Calculated properties

crystal & symmetry & system & theory & remark & result & lab value \\
\hline
ordered Na$_{0.5}$Li$_{0.5}$Cl$_{0.75}$Br$_{0.25}$ & P4/mmm, tetragonal & - & DD-RSH-CAM & - & calculated VBM–CBM gap 8.5 eV & - \\
SnSSe & Cc, monoclinic & - & GGA-PBEsol & - & ΔE$_{f}$ -0.3 eV per atom & - \\
ordered In$_{1.5}$Ga$_{0.5}$NAs & Cmm2, orthorhombic & - & rev-vdW-DF2 & - & density of states within about 0.2 eV of the Fermi energy 0.199 states/eV per atom & - \\
Sc$_{2}$PdAu & P4/mmm, tetragonal & - & r²SCAN & - & density of states within about 0.2 eV of the Fermi energy 0.696 states/eV per atom; avg. Fermi velocity v$_{F}$ 5.587 10⁵ m/s; unscreened plasma energy averaged over polarisation directions 6.178 eV; basal-plane Drude plasma energy ħω_p 6.056 eV; c-axis Drude plasma frequency 6.414 eV; mean ρ$_{0}$ × λ over crystal directions 8.556 10⁻¹⁶ Ω m² & - \\
chalcopyrite CdGeAs$_{2}$ & - & +3.6% shear strain between [001] and [110] & SOGGA & without LO-TO splitting & highest-frequency Γ mode without LO–TO splitting 269 1/cm & unstrained CdGeAs2 (I-42d): highest zone-centre phonon = 273.7 cm⁻¹ (room-temperature micro-Raman) \\
TiNbO4 & I-4m2 & -1% uniaxial strain along [001] & GGA-PBEsol & - & mean lateral strain ε$_{lat}$ 0.254 % & - \\
Au$_{4}$Sc & I4/m, tetragonal & - & r2SCAN+SOC & - & cell volume per atom 18 Å3/atom & - \\
SnPtGe & F$\bar{4}$3m, cubic & on the lattice of SnCoGe & HISS & - & calculated VBM–CBM gap 0.0 eV & - \\